RuV5 in Cmmm
functional: HSE03+SOC
volume: 13 Å^3/atom

B3AlN3As in Cm
functional: r²SCAN+D3(BJ)-ATM
volume: 9 Å^3/atom

Au4GeBi2S in I4/mmm
functional: r²SCAN+D3(BJ)-ATM
volume: 21 Å^3/atom

ordered Li2S0.5Se0.5 in R-3m
functional: PET-OMAD-S+D3(BJ) (machine-learned potential)
volume: 15 Å^3/atom

ZnAs2 in Pna21
functional: PET-MAD-S 1.6 (machine-learned potential)
volume: 23 Å^3/atom
experimental value: ZnAs2 (P21/c): volume = 23.29 Å³/atom (diffraction)

Cu2SrSiS4 in I-42m
functional: DFT-HSE06
volume: 20 Å^3/atom

ordered In0.5Ga0.5S0.5Se0.5 in Cm, -2.25% biaxial strain parallel to (001)
functional: DFT (LDA)
remark: doubtful: it relaxed to a cell whose proportions differ from the given one's by over 8%
volume: 22 Å^3/atom

Sc4PAsBiSb in P2/m
functional: SOGGA
volume: 22 Å^3/atom

Ti5WN3 in P3m1
functional: vdW-DF2
volume: 13 Å^3/atom

ordered ScSe0.5S0.5 in R3m
functional: DFT-PBEsol
volume: 19 Å^3/atom

MgMnSn in P4/nmm
functional: DFT-PBEsol
volume: 19 Å^3/atom

BaCsAs in P4/nmm
functional: DFT-r2SCAN
volume: 46 Å^3/atom

SnAu3Ag2 in P1
functional: MACE-MPA-0 (machine-learned potential)
volume: 19 Å^3/atom

ErPtP in F-43m
functional: DFT-r2SCAN
remark: doubtful: the run may have ended in a false, metastable or unconverged electronic or spin state
volume: 20 Å^3/atom

MgZrCo in Cmcm, at 3 GPa
functional: r²SCAN+rVV10
volume: 18 Å^3/atom

Zn3Rh6Nb2Hf in Immm
functional: PET-OMat-S (machine-learned potential)
volume: 15 Å^3/atom

TiZrSe4 in P-3m1
functional: HSE06+D3(BJ)
volume: 22 Å^3/atom
experimental value: TiZrSe4 (P2/m): volume = 23.13 Å³/atom (diffraction)

Ti2N2O in Cmc21
functional: DFT-PBEsol
volume: 16 Å^3/atom

TaWRu4Pt2 in C2/m
functional: MS-PBEl
volume: 14 Å^3/atom

NbWMoC3 in Amm2
functional: PET-MAD-S 1.6 (machine-learned potential)
volume: 11 Å^3/atom

Zn3FeTi2 in R-3m
functional: MACE-MPA-0 (machine-learned potential)
volume: 15 Å^3/atom

ZnRhHf4 in P4/mmm
functional: DFT-r2SCAN
volume: 19 Å^3/atom

Ag8CuNi in Cmmm, +1.5% biaxial strain in the (001) plane
functional: PET-OMAD-S (machine-learned potential)
volume: 16 Å^3/atom

ordered Sr0.5Ca0.5I2 in Cmmm
functional: r²SCAN+SOC
volume: 46 Å^3/atom